First-principles data

- GaHI (Immm, no. 71): TASK hole effective mass m_h* harmonically averaged over directions 0.334 mₑ
- orthorhombic perovskite InYO3, biaxial ε_∥ = +1.5%, (001) plane: HSE06 hybrid DFT calculated band gap 4.2 eV; vs expt.: unstrained InYO3 (P63cm): band gap = 3.8 eV (powder, diffuse reflectance edge)
- Ga3BP4 (Cm, no. 8): DFT (PBEsol) CBM effective mass 0.36 mₑ
- NaCuSe (Cmcm): r2SCAN meta-GGA minimum optical phonon frequency ω_min at the Γ point (imaginary modes negative) 45.83 cm^-1, mean electronic dielectric constant ε_∞ 5.604, n_avg (long-wavelength limit, mean over directions) 2.367
- NbBSe (R-3m, no. 166): r2SCAN+rVV10 atomic volume 15 Å³/atom
- Nb3Sn (Pm-3n), on the lattice of Mo3Sn: HSE06 hybrid DFT density of states within about 0.2 eV of the Fermi energy 1.137 states/eV per atom
- CuPt5Ag2 (I4/mmm, no. 139): LDA (VWN) (remark: doubtful: the k-mesh, or the interpolation on it, may be too coarse) density of states within about 0.2 eV of the Fermi energy 0.748 states/eV per atom
- Li2NaSe9 (Imm2, no. 44): DFT (PBEsol) formation energy from the elements -0.4 eV per atom